Calculated properties

Q: What does PBE+D3(BJ) give for In8 S3 Se3 Te2 [P3m1, no. 156]?
A: The avg. NN distance r_NN is 2.665 angstrom, the a is 4.058 angstrom, the c-axis length is 33.03 angstrom and the average distance from the In site to its 4 nearest neighbors is 2.698 angstrom.

Task: estimate the GW (G₀W₀@PBE) result for 2H-WSe2 [P63/mmc] (remark: doubtful).
Answer: calculated E_g 1.4 eV
Experimentally, it has a band gap of 1.23 eV.

Task: estimate the RPBE result for Ga1 In2 N3 [Cm, no. 8].
Answer: formation enthalpy 0.0 eV per atom

Task: estimate the DFT (PBEsol) result for F2 K1 Pb2 Sb1 [P-6m2, no. 187] (at 2 gigapascals).
Answer: average volume per atom 23 Å^3/atom

Task: estimate the r2SCAN+rVV10 result for Nb1 Re1 S2 Se2 [P-6m2, no. 187] (remark: doubtful: it includes the strain energy of another functional's geometry).
Answer: formation enthalpy -0.7 eV per atom

Q: What does DFT (PBEsol) give for Cu1 K5 Sb2 [R-3m, no. 166] ((0001) plane strained biaxially by -1.2%)?
A: The average volume per atom is 34 Å^3/atom.

Task: estimate the LDA (VWN) result for rock-salt TiN.
Answer: DOS near E_F (about ±0.2 eV) 0.423 states/eV per atom and Fermi-surface average of v_F 7.024 10⁵ m/s

Q: What does PBE+D3(BJ) give for Mo1 S4 Ta1 [P-6m2, no. 187] ((0001) plane strained biaxially by -1.2%)?
A: The DOS near E_F (about ±0.2 eV) is 0.387 states/eV per atom, the strain energy per atom is 4.811 meV atom⁻¹ and the average in-plane stress (σ_xx + σ_yy)/2 (tensile > 0) is -3.386 GPa.

Q: What does PET-MAD-S 1.6 (machine-learned potential) give for GeSiO4 [Cc] (-2.4% biaxial strain in the (001) plane)?
A: The strain energy per atom is 3.808 meV atom⁻¹ and the average in-plane stress (σ_xx + σ_yy)/2 (tensile > 0) is -1.685 GPa.

Q: What does DFT (LDA) give for Cu1 O1 [P4_2/mmc, no. 131]?
A: The minimum optical phonon frequency ω_min at the Γ point (imaginary modes negative) is 174.3 cm-1.

Task: estimate the DFT (PBEsol) result for 4H-GeC [P6_3mc, no. 186].
Answer: average volume per atom 12 Å^3/atom

Task: estimate the DFT (PBE) result for Hf3 N6 Ti1 Zr2 [Cm, no. 8].
Answer: formation enthalpy -1.7 eV per atom